Calculated properties

| crystal | symmetry | case | functional | remark | result | lab value |
|---|---|---|---|---|---|---|
| WTlOBr$_4$ | C2/m, #12 | - | rVV10 | - | min. optical phonon freq. at Γ (imag. as negative) 34.43 cm-1 | - |
| TiPtS$_3$Se | P3m1, #156 | -0.8% biaxial strain in the (0001) plane | DFT-LDA | - | calculated electronic band gap 0.0 eV | - |
| Cu$_2$InGaSe$_2$Te$_2$ | C2, #5 | +3% biaxial strain in the (001) plane | PET-OMAD-S (machine-learned potential) | - | strain energy 14.01 meV per atom; mean in-plane stress σ$_∥$ (positive = tensile) 2.863 GPa | - |
| ZrRh$_2$Cu | P4/mmm, #123 | - | DFT-LDA | - | calculated electronic band gap 0.0 eV | - |
| MgMoO4 | Cmcm | - | PET-OMAD-S (machine-learned potential) | - | incompressibility 58 GPa | - |
| ZnHg2TeSSe | P21 | - | PET-MAD-S 1.6 (machine-learned potential) | - | atomic volume 28 Å³/atom | - |
| Nb7Au | P4/mmm | - | PET-OMAD-S (machine-learned potential) | without LO-TO splitting | highest optical phonon frequency at Γ 220 cm-1 | - |
| KIrS$_2$ | R3m, #160 | +1.5% uniaxial strain along [0001] | PET-OMAD-S+D3(BJ) (machine-learned potential) | - | atomic volume 19 Å³/atom | - |
| ZrCuSiAs-type LaZnAsO | - | - | rMGGAC | - | calculated direct gap E$_g$,dir 1.396 eV | optical gap = 1.5 eV (direct allowed; weak absorption tail below 3 eV, assigned with bulk data and calculations, optical absorption) |
| CaMg$_2$Pd$_3$ | P4/mmm, #123 | on the lattice of CaMg2Ag3 | optPBE-vdW | without LO-TO splitting | highest optical phonon frequency at Γ 220 cm-1 | - |
| HfTa3Si2 | Fmm2 | - | r²SCAN | - | atomic volume 17 Å³/atom | - |
| Pb4Se2STe | Cm | -1% uniaxial strain along [001] | HISS+SOC | doubtful: the k-points may have missed a band edge, or a crossing of bands | calculated electronic band gap 0.8 eV | - |
| NaS | R3m, #160 | - | HSE | - | density 2.008 g/cm^3; average distance from each atom to its closest neighbor 2.488 Å; cell length a 4.440 Å; unit-cell edge length c 16.00 Å; mean distance between the S site and its first-shell neighbors 2.140 Å | NaS (α, Na2O2 type, P-62m): density = 2.01 g/cm³ |
| Sc2AlF9 | P-3m1 | -2.4% biaxial strain in the (0001) plane | DD-r²SCANH | - | calculated electronic band gap 13.4 eV | - |
| Hf$_2$TiCN | R3m, #160 | - | r²SCAN | - | calculated electronic band gap 0.0 eV | - |
| NiPt3Au4 | R-3m | - | EAM (force field) | - | Θ$_D$ (elastic) 202.5 K | - |
| delafossite CuGaO$_2$ | R$\bar{3}$m, #166 | at 7.5 GPa | PET-OMat-S+D3(BJ) (machine-learned potential) | - | atomic volume 11 Å³/atom | CuGaO2 (R-3m) at ambient pressure: volume = 11.32 Å³/atom (diffraction) |
| LaRh$_2$Pd$_4$ | I4/mmm, #139 | - | r²SCAN | - | atomic volume 17 Å³/atom | - |
| Ag$_2$HgSnSTe$_3$ | Cm, #8 | - | HSE | - | calculated electronic band gap 0.4 eV | - |
| Cu2O | Pn-3m | - | r²SCAN | - | cell length a 4.258 Å; density 6.157 g/cm^3; average distance from each atom to its closest neighbor 1.844 Å; shortest Cu nearest-neighbour distance 1.844 Å; longest Cu bond length in the first coordination shell 1.844 Å | a = 4.27 Å (cubic, 300 K), density = 6 g/cm³ (cubic) |
| Zr$_2$PtSi$_2$ | Immm, #71 | - | BEEF-vdW | - | DOS near E$_F$ (about ±0.4 eV) 0.573 states/eV per atom | - |
| SrCO$_3$ | R3m, #160 | +2% uniaxial strain along [1-100], other dimensions held | PBEsol+D3(BJ) | without LO-TO splitting | highest optical phonon frequency at Γ 1436 cm-1 | unstrained SrCO3 (Pnma): highest zone-centre phonon = 1546 cm⁻¹ (298 K, Raman spectroscopy) |
| LiHg$_2$TlTe$_2$Se$_2$ | C2, #5 | - | GGA-PBEsol | - | atomic volume 31 Å³/atom | - |
| MgZn$_3$S$_2$Se$_2$ | R3m, #160 | - | GGA-PBEsol | - | formation enthalpy -0.7 eV/atom | - |
| RhZn2In | I-4m2 | - | r²SCAN | - | bulk resistivity at room temperature 25 μΩ-cm | - |
| YHf$_2$N$_3$ | P$\bar{3}$m1, #164 | -2% uniaxial strain along [0001] | SevenNet-0 (machine-learned potential) | without LO-TO splitting | highest optical phonon frequency at Γ 434 cm-1 | - |
| CdSnTeO$_6$ | P312, #149 | - | GGA-PBEsol | - | min. optical phonon freq. at Γ (imag. as negative) 104.1 cm-1; average high-frequency dielectric constant 4.349; orientationally averaged refractive index in the long-wavelength limit 2.086; n$_e$ − n$_o$ -0.152 | - |
| LiTiPtIn | F$\bar{4}$3m, #216 | - | MS-B86bl | - | formation enthalpy -0.7 eV/atom | - |
| MgLa$_2$Y | P4mm, #99 | - | LDA (VWN) | - | calculated electronic band gap 0.0 eV | - |
| RbBa$_2$TaO$_5$ | Immm, #71 | +1.6% biaxial strain in the (010) plane | evGW0@PBEsol | - | calculated direct gap E$_g$,dir 4.741 eV | - |
| SrAgPO4 | Cmcm | - | GGA-PBEsol | - | low-frequency dielectric constant 10 | - |
| ZrTiTe$_4$ | P2/m, #10 | -3% uniaxial strain along [001] | BEEF-vdW | without LO-TO splitting | highest optical phonon frequency at Γ 229 cm-1 | - |